First-principles data

Task: estimate the PBEsol result for PbSnHfZrO6 (space group F-43m).
Answer: volume 14.0 Å³ per atom

Q: What does PBE give for trigonal MoWCO (space group P3m1, no. 156)?
A: The volume is 12.3 Å³ per atom.

Task: estimate the PBE result for orthorhombic MoNbCN (space group Pmm2, no. 25).
Answer: volume 10.8 Å³ per atom

Q: What does r2SCAN give for CdHgBe2S4 (space group P3m1)?
A: The volume is 19.6 Å³ per atom.

Q: What does PBEsol give for cubic Mn2AlTaO6 (space group Fm-3m, no. 225) (remark: not the ground state)?
A: The volume is 10.9 Å³ per atom.

Task: estimate the PBEsol result for Cd2SbCl (space group P3m1).
Answer: volume 28.7 Å³ per atom

Task: estimate the r2SCAN result for ferroelectric lithium tantalate.
Answer: volume 10.5 Å³ per atom
When it is measured, the volume is 10.57 Å³/atom (293 K, diffraction).

Q: What does PBE give for wurtzite CdSe (space group P63mc)?
A: The volume is 29.8 Å³ per atom.
Experiment gives it a volume of 28.05 Å³/atom (diffraction).